{"formula": "Zr3Ge3N8", "sg": "R3, No. 146", "xc": "DFT (PBE)", "volume [Å³/atom]": 13.8}
{"formula": "tetragonal SrC2", "xc": "DFT (PBEsol)", "volume [Å³/atom]": 18.5, "observed": "volume = 19.09 Å³/atom (diffraction)"}